Simulation summary

* LaYAl₂O₆ [Imm2, no. 44], neutral aluminum-site vacancy, supercell of 40 atoms: r²SCAN average outward movement of the atoms coordinating the defect site 0.124 angstrom, maximum host-atom displacement 0.234 angstrom
* Cs₄Sb₂O₅ [Cm, no. 8]: r²SCAN cell volume per atom 27.4 Å3/atom
* A-type yttrium oxide, (10-11) face, 5.5 Å thin film: HSE surface energy σ 1.60 J m-2 [measured: Y2O3 (cubic, Ia-3): mean surface energy = 1.66 J/m² (surface enthalpy)]
* Sr₅O₄ [I4/m, no. 87]: r²SCAN+D3(BJ)-ATM cell volume per atom 19.9 Å3/atom
* BaPt₄Ge₁₂ [Im-3, no. 204], platinum-site copper, 1-in-8 replacement: SOGGA (remark: doubtful: it includes the strain energy of another functional's geometry) substitution energy 1.49 eV
* strontium arsenide [Immm, no. 71]: HISS average electron effective mass 0.22 m_e
* Pb2Cd2Sn4Te7S [Cm]: PET-OMat-S (machine-learned potential) Hill shear modulus 11.96 GPa, Hill-averaged Young's modulus 30.61 GPa, highest Γ-point phonon frequency of the simulation cell 209.3 cm⁻¹, excess enthalpy over a mechanical mixture of Imma PbCdSn₂Te₄ and Imma PbCdSn₂S₄ 4.247 meV atom⁻¹, ν (Hill average) 0.280, polycrystalline P-wave velocity 2.460 km/s
* L12 MnPd₃ [Pm-3m, no. 221], (1 1 1) face, 4.4 Å thin film: GGA-PBEsol surface energy σ 1.70 J m-2
* BaSr₃Po₄ [Pm-3m, no. 221]: r²SCAN hole eff. mass (directional harmonic avg.) 0.306 m_e, Hill shear modulus 18.60 GPa, Hill-averaged Young's modulus 46.26 GPa, excess enthalpy over a mechanical mixture of Fm-3m BaPo and Fm-3m SrPo 16.34 meV atom⁻¹, ν (Hill average) 0.244, polycrystalline P-wave velocity 2.999 km/s
* alpha-calcium fluoride, (3 1 1) face, 6.5 Å thin film: HSE computed electronic band gap 8.09 eV [measured: bulk CaF2 (Fm-3m): band gap = 11.8 eV]
* VNCl₄ [P-1, no. 2], nitrogen-site carbon, 1-in-6 replacement: r²SCAN+rVV10 (remark: doubtful: differences from other cells or methods may come from unequal k-meshes, smearings or other settings) maximum local spin moment 0.537 μB
* Sc2BiSbO8 [Cmmm], (010) surface, 3.5 Å film: GGA-PBEsol computed electronic band gap 1.17 eV
* calcium-intercalated graphite (CaC₆), (10-10) face, 6.2 Å thin film: r²SCAN (remark: doubtful) density of states N(E) averaged over approximately EF ± 0.2 eV 0.237 states/eV per atom
* trirutile-type MgBi₂O₆, magnesium-site molybdenum, 1-in-4 replacement: HSE (remark: doubtful: it includes the strain energy of another functional's geometry) substitution energy 0.32 eV
* Mn₃Ga, (10-10) film, approx. thickness 9 Å, Al instead of the outermost Ga: GGA-PBEsol (remark: doubtful) electron work function 4.61 eV
* Pb3O4 [P42/mbc], As substituting for O (site 2 of 2), 1 in 16: GGA-PBEsol substitution energy 3.84 eV
* AlGa₃Te₁₀ [P1, no. 1]: HSE06+D3 cell volume per atom 32.7 Å3/atom
* WMo₃S₂Te₆ [Imm2, no. 44]: r²SCAN+rVV10 lattice parameter along the a axis 3.439 angstrom, unit cell dimension b 28.25 angstrom, cell length c 5.934 angstrom
* triiron boride [Pnma, no. 62], (0 1 0) face, 9.8 Å thin film: HSE density of states N(E) averaged over approximately EF ± 0.2 eV 0.279 states/eV per atom, spin polarisation near the Fermi level -12.82 %, maximum local spin moment 2.997 μB
* Nb₆InS₈ [P3, no. 143], neutral native sulfur interstitial, 30-atom simulation cell, with respect to the elemental phases: MACE-MPA-0 (machine-learned potential) E_f 1.07 eV
* RbSbS₂ [P-1, no. 2], sulfur-site nitrogen (site 4 of 4), 1-in-16 replacement: r²SCAN+D3(BJ)-ATM total magnetization of the cell 1 μB, maximum local spin moment 0.370 μB
* TiIrO₄ [Pmn2₁, no. 31], (1 0 0) face, 9.2 Å thin film: r²SCAN electron work function 5.35 eV
* CrBO₄ [I-4, no. 82], (1 0 0) face, 4.6 Å thin film: r²SCAN+rVV10 maximum local spin moment 1.057 μB
* Ca₂AlBiO₆ [P2₁/c, no. 14], (0 1 0) face, 11.1 Å thin film: GGA-PBEsol surface energy σ 1.28 J m-2
* AgBi₂O₃F [P2₁/m, no. 11]: HSE computed widest band gap in the vicinity of the Fermi level 2.599 eV, computed highest occupied to lowest unoccupied eigenvalue gap 2.599 eV
* Y2Pd6B [R-3m], (0001) surface, 4.6 Å film: GGA-PBEsol density of states N(E) averaged over approximately EF ± 0.2 eV 0.332 states/eV per atom
* BeHg₃Te₄ [Amm2, no. 38]: HSE computed electronic band gap 0.63 eV
* Mo4C3 [R3m], (11-20) surface, 4.5 Å film: r²SCAN+SOC density of states N(E) averaged over approximately EF ± 0.2 eV 0.490 states/eV per atom
* TiS [P63/mmc]: AM05 (remark: doubtful: it includes the strain energy of another functional's geometry) enthalpy of formation -1.55 eV per atom [measured: formation enthalpy = -282.1 kJ/mol (298.15 K)]
* Ti₆O [Cmmm, no. 65]: vdW-DF-cx density of states N(E) averaged over approximately EF ± 0.2 eV 0.785 states/eV per atom
* ScInTe₂ [R3m, no. 160], neutral hydrogen interstitial, supercell of 28 atoms: r²SCAN+SOC density of states N(E) averaged over approximately EF ± 0.4 eV 0.114 states/eV per atom
* HfTiAuN [Cmcm, no. 63], (0 0 1) face, 6.4 Å thin film: GGA-PBEsol density of states N(E) averaged over approximately EF ± 0.2 eV 0.624 states/eV per atom